Simulation summary

Q: What does DFT (r2SCAN) give for Ca2ZrTiSi2O10 (space group P-1)?
A: The lattice thermal conductivity along the most conductive direction at 300 K (r2SCAN) is 3.78 W/(m·K).

Task: estimate the DFT (r2SCAN) result for Sr4Ir3C5 (space group C2/m).
Answer: spectral width of the transparent region above the lowest plasmon frequency 0.00 eV, width of the photon-energy interval showing hyperbolic behaviour 0.72 eV, C*ab 1, perceptual lightness L* 65.2, CIE a* 0.00 and b* (yellowness/blueness) -1

Task: estimate the DFT (r2SCAN) result for a (100) slab of CaCd3O4 (space group Imm2, No. 44).
Answer: surface energy per unit area 0.89 J/m^2

Q: What does hybrid DFT (HSE06) give for In2AlP3 (space group I-4m2)?
A: The computed band gap is 2.12 eV.

Q: What does DFT (r2SCAN) give for LaPdP (space group P6_3/mmc, No. 194)?
A: The mass per unit volume is 7.24 g/cc, the signed distance to the hull of all other phases (positive above) is -82 meV atom⁻¹, the E_coh is 5.25 eV per atom and the DOS(EF) is 0.16 per eV per atom.

Q: What does DFT (r2SCAN) give for the (221) surface of ErNi4As2 (space group P42/mnm) (no spin)?
A: The surface energy per unit area is 1.47 J/m^2.

Q: What does r2SCAN+U give for Zn3Ni3Sb4O16 (space group P2_1/c, No. 14) (remark: the magnetic order is undecided)?
A: The largest site-resolved magnetic moment is 1.67 μB, the magnetisation μ0M is 0.08 T and the energy of the lowest non-ferromagnetic order relative to the ferromagnetic state is -15 meV per magnetic atom.

Q: What does DFT (r2SCAN) give for a (201) slab of ZrTiCo (space group Pnma, No. 62) (no spin)?
A: The workfunction is 3.32 eV.

Task: estimate the r2SCAN+U+rVV10 result for BaMn4Cl12 (space group Im-3, No. 204).
Answer: largest site-resolved magnetic moment 4.21 μB and energy of the lowest non-ferromagnetic order relative to the ferromagnetic state 44 meV per magnetic atom

Q: What does r2SCAN+rVV10 give for Pr4AgTe3 (space group Cmmm, No. 65) (remark: 4f moments left out)?
A: The net magnetization is 0.00 Bohr magnetons per atom.

Q: What does r2SCAN with the gap of HSE06, with independent particles give for HgGa4P4Se (space group Cm)?
A: The maximum refractive index over all polarization directions at a wavelength of 1550 nm is 3.13.

Task: estimate the r2SCAN+rVV10 result for scandium antimonide (space group P6_3/mmc, No. 194).
Answer: cell volume per atom 25.4 Å3/atom
When ScSb (Fm-3m) is measured, the volume is 25.14 Å³/atom (diffraction).